| crystal | space group | case | method | remark | result | lab value |
|---|---|---|---|---|---|---|
| In3CdRh2 | Fmmm | - | MACE-MPA-0 (machine-learned potential) | - | formation enthalpy -0.33 eV/atom | - |
| Zr3MgC | Pm-3m | - | HSE06 | without LO-TO splitting | top zone-centre optical mode 582 1/cm | - |
| Al4CuIr2Mo | P4mm | - | GGA-PBEsol | - | net spin moment 0.05 Bohr magnetons per atom | - |
| Ag2Rb2SeTe | P-6m2 | on the lattice of K2Ag2SeTe | r2SCAN0 | - | calculated band gap E_g 1.88 eV | - |
| Ga2InNSb2 | Cm | - | GGA-PBEsol | - | volume per atom 23.2 Å^3/atom | - |
| InAu2Hf | P4/mmm | - | r²SCAN | - | average DOS within approximately ±0.2 eV of the Fermi level 0.609 states/eV per atom; average Fermi velocity 5.287 10⁵ m/s; polarization-averaged intraband plasma energy 5.796 eV; basal-plane Drude plasma energy ħω_p 5.933 eV; intraband plasma frequency ω_p (E ∥ c) 5.511 eV; directionally averaged resistivity–mean free path product 10.63 10⁻¹⁶ Ω m² | - |
| Al2BiLaO6 | I4mm | - | GGA-PBEsol | - | ε_∞ (isotropic average) 5.669; static refractive index n(0) averaged over directions 2.381; optical birefringence (extraordinary minus ordinary) -0.105 | - |
| Li2NaF3 | Immm | - | AM05 | without LO-TO splitting | top zone-centre optical mode 497 1/cm | - |
| SrMg3O4 | Cmmm | - | HSE06 | - | calculated smallest valence-to-conduction band gap at the same k-point 4.866 eV | - |
| Pd5ScAs | P4/mmm | - | HSE12s+SOC | - | average DOS within approximately ±0.2 eV of the Fermi level 0.179 states/eV per atom | - |
| NbTiHf2N4 | P3m1 | - | GGA-PBEsol | - | bulk resistivity at room temperature 34.5 uOhm cm | - |
| ScKSe2 | R-3m | - | GGA-PBEsol | - | calculated band gap E_g 1.25 eV | - |
| Al2GaInP2Sb2 | P2 | - | r²SCAN | - | minimum optical phonon frequency ω_min at the Γ point (imaginary modes negative) 61.32 1/cm | - |
| Ni2Ta3 | I4/mmm | - | EAM (force field) | - | compression modulus 138 GPa | - |
| baria (BaO) | F-43m | - | r²SCAN | - | calculated smallest valence-to-conduction band gap at the same k-point 3.866 eV | BaO (NaCl type, Fm-3m): smallest direct gap 3.98 eV (single crystal, 2 K, direct gap at X point) |
| delafossite YCuO2 | R-3m | +2.4% biaxial strain in the (0001) plane, other dimensions held | GGA-PBEsol | - | calculated band gap E_g 2.55 eV | unstrained YCuO2 (phase not stated): optical gap 3.5 eV |
| Cs6OTe2 | P-3m1 | - | MACE-MPA-0 (machine-learned potential) | - | C44 3.37 GPa; polycrystalline Poisson's ratio ν (Hill average) 0.307; longitudinal sound velocity v_l (polycrystalline) 2.033 km/s; isotropic aggregate V_S 1.073 km/s; Debye temperature derived from elastic moduli 100.8 K | - |
| Ta2AlScO8 | Cmmm | - | GGA-PBEsol | - | formation enthalpy -3.11 eV/atom | - |
| GeFBr | C2/m | - | r2SCAN+rVV10 | - | crystallographic density D_x 3.942 g/cc; mean NN distance 2.116 Å; lattice parameter a 10.61 Å; unit cell dimension b 3.818 Å; cell length c 7.372 Å; lattice parameter β (conventional cell) 104.6 degrees | - |
| Mo2Sc4AsTe | Cmmm | - | HISS | - | volume per atom 21.2 Å^3/atom | - |
| InSc2N3 | P-3m1 | -1.2% biaxial strain in the (0001) plane | evGW@r2SCAN | - | calculated smallest valence-to-conduction band gap at the same k-point 3.644 eV | - |
| Ti3B2 | P4/mbm | - | r²SCAN | - | bulk resistivity at room temperature 49.4 uOhm cm | - |
| Cd2Ge2AsP3 | C2 | +2% uniaxial strain along [100] | HSE06 | - | calculated smallest valence-to-conduction band gap at the same k-point 1.302 eV; strain energy E_s 2.356 meV/atom; axial stress under uniaxial loading (tensile positive) 1.650 GPa | - |
| CuVTa2 | P4_2/mmc | - | HSE06 | doubtful | volume per atom 15.9 Å^3/atom | - |
| SnGe5 | Imm2 | - | GGA-PBEsol | - | formation enthalpy 0.02 eV/atom | - |
| ordered GaTe0.75Se0.25 | P3m1 | +1.5% shear strain between [0001] and [11-20] | rVV10 | without LO-TO splitting | top zone-centre optical mode 270 1/cm | - |
| ordered Bi2Se0.5Te2.5 | R-3m | -0.8% uniaxial strain along [1-100] | HSE06 | - | calculated band gap E_g 0.72 eV | - |
| HfNi6Al | P4/mmm | - | LDA | - | formation enthalpy -0.54 eV/atom | - |
| Cu7Rh | Fm-3m | - | PET-OMat-S (machine-learned potential) | - | volume per atom 12.2 Å^3/atom | - |
| B1-molybdenum mononitride | Fm-3m | - | GGA-PBEsol | - | volume per atom 9.9 Å^3/atom | MoN (P63mc): volume 10.01 Å³/atom (diffraction) |
| HfSiO4 | I41/amd | +2% biaxial strain in the (001) plane | HSE06+BSE | - | binding energy of the first direct exciton 1.066 eV; photon energy of the first optically allowed exciton resonance 6.273 eV; RI at 589 nm (incl. excitons) 1.983 | - |
| GaInAg2Se4 | I-4 | - | HSE06 | - | volume per atom 26.7 Å^3/atom | - |